Computed values

At the WC level, Al4GaN5 [R-3m] shows a calculated lowest direct band-gap energy E_dir of 4.098 eV.

According to DSH+SOC, half-Heusler ZrCoBi has a calculated lowest direct band-gap energy E_dir of 1.456 eV.

According to HSE06, Pb₄SSe₂Te [R3m] has a calculated lowest direct band-gap energy E_dir of 0.928 eV.

At the r2SCAN level, In₂AlBN₄ [I4̄] (uniaxial strain ∥ [110]: +2%, transverse dimensions constant) shows a calculated lowest direct band-gap energy E_dir of 1.740 eV.

According to evGW0@PBEsol, CaTeO₄ (calcium tellurate) [P2/c] has a calculated lowest direct band-gap energy E_dir of 4.697 eV.

At the HSE06 level, AgAl₂S₃I [Cm] shows a calculated lowest direct band-gap energy E_dir of 2.945 eV.

According to LDA, AgAlO2 [P63/mmc] has a calculated lowest direct band-gap energy E_dir of 2.511 eV.

According to LC-ωPBE, NaO (sodium peroxide) [P6₃/mmc] (at 4.5 GPa) has a calculated lowest direct band-gap energy E_dir of 10.06 eV.

According to HSE06, K₃H₂F [Immm] (at 4.5 GPa) has a calculated lowest direct band-gap energy E_dir of 5.334 eV.

At the r2SCAN0 level, Al₃P₂Sb [P3m1] (uniaxially strained by -1.6% along [112̄0]) shows a calculated lowest direct band-gap energy E_dir of 2.326 eV.

At the optB88-vdW level, SrNbNO₂ [P4mm] shows a calculated lowest direct band-gap energy E_dir of 1.547 eV. In experiments on SrNbNO2 (perovskite, I4/mcm), the band gap is 1.8 eV (powder, UV-vis diffuse reflectance spectroscopy).

According to TM, BiO₂ (bismuth dioxide) [C2/c] has a calculated lowest direct band-gap energy E_dir of 1.334 eV. As measured, it has an optical gap of 2.0 eV (at an unstated temperature).

According to HSE06, CdZn₃Ge₂O₈ [R3̄m] (lattice parameters set to CdZn₃Sn₂O₈ values) has a calculated lowest direct band-gap energy E_dir of 2.304 eV.

At the B1WC level, α-SnS [Pnma] (-2.4% biaxial strain in the (010) plane) shows a calculated lowest direct band-gap energy E_dir of 1.675 eV. Measurements on unstrained SnS (orthorhombic alpha, Pnma) find a smallest direct gap of 1.5 eV.

According to PBEsol, GaAl2B2N5 [Imm2] (at 4 GPa) has a calculated lowest direct band-gap energy E_dir of 2.796 eV.

According to HISS, Ga₆PAs₃Sb₂ [P3m1] has a calculated lowest direct band-gap energy E_dir of 0.422 eV.

At the HSE06 level, Mg₂C₃ (magnesium sesquicarbide) [C2/m] (uniaxial strain ∥ [001]: +3.6%, transverse dimensions constant) shows a calculated lowest direct band-gap energy E_dir of 2.723 eV, an E(ε) − E(0) of 7.179 meV atom⁻¹ and a uniaxial tensile stress (negative in compression) of 5.779 GPa.

According to evGW@r2SCAN, RbSe [Immm] (remark: doubtful: differences from other cells or methods may come from unequal k-meshes, smearings or other settings) has a calculated lowest direct band-gap energy E_dir of 4.435 eV.

At the LDA level, ordered BaTe₀.₂₅Se₀.₇₅ [R3̄m] shows a calculated lowest direct band-gap energy E_dir of 1.683 eV.

At the HSE06 level, BaS₃ (barium trisulfide) [Aea2] (uniaxially strained by +2.4% along [010]) shows a calculated lowest direct band-gap energy E_dir of 2.203 eV. In the lab, BaS3 (P-421m) shows an optical gap of 2.6 eV (give or take 0.1, at room temperature, from a Tauc plot of transmittance, on a polycrystalline film).

According to r2SCAN+D3(BJ)-ATM, KAlGeO₄ [I4̄] (lattice parameters set to KAlSiO₄ values) has a calculated lowest direct band-gap energy E_dir of 5.060 eV.

At the HSE06 level, SrIn₂S₄ (strontium indium sulfide) [I422] shows a calculated lowest direct band-gap energy E_dir of 3.321 eV and a hole effective mass mh* harmonically averaged over directions of 0.883 mₑ.

According to TASK, ordered PbS₀.₇₅Se₀.₂₅ [Pmmn] (lattice parameters set to Hg₄S₃Se values) has a calculated lowest direct band-gap energy E_dir of 0.260 eV.

According to HSE06, B₃N₂As [C222] (lattice parameters set to B₃N₂P values) has a calculated lowest direct band-gap energy E_dir of 1.508 eV.